Calculated properties

molybdenum (No. 229) (+3% strain applied along the [001] axis) was studied in DFT (PBEsol), where its near-Fermi-level density of states (DOS, window half-width ≈ 0.2 eV) equals 0.645 states/eV per atom, its ⟨v_F⟩ equals 7.746 10⁵ m/s, its unscreened plasma energy averaged over polarisation directions equals 8.624 eV, its basal-plane Drude plasma energy ħω_p equals 8.651 eV, its free-carrier plasma energy in the c direction equals 8.570 eV and its direction-averaged resistivity scaling figure of merit (ρ_0λ) equals 6.010 10⁻¹⁶ Ω m². Experimentally, Mo (Im-3m) has a product of resistivity and mean free path of 7.7 10⁻¹⁶ Ω m² (film, 295 K, by Fuchs' model, Fuchs-Sondheimer fit of resistivity against thickness). Experimentally, unstrained Mo (Im-3m) has a plasma energy of 7.2 eV (295 K, Drude fit) and a plasma energy of 7.46 eV (by Drude fit to optical constants).
Within r²SCAN+D3(BJ)-ATM, tin niobate (No. 15) is found to have an orientationally averaged electronic relative permittivity ε_r,∞ of 6.224 and a n_∞ (orientational average) of 2.495.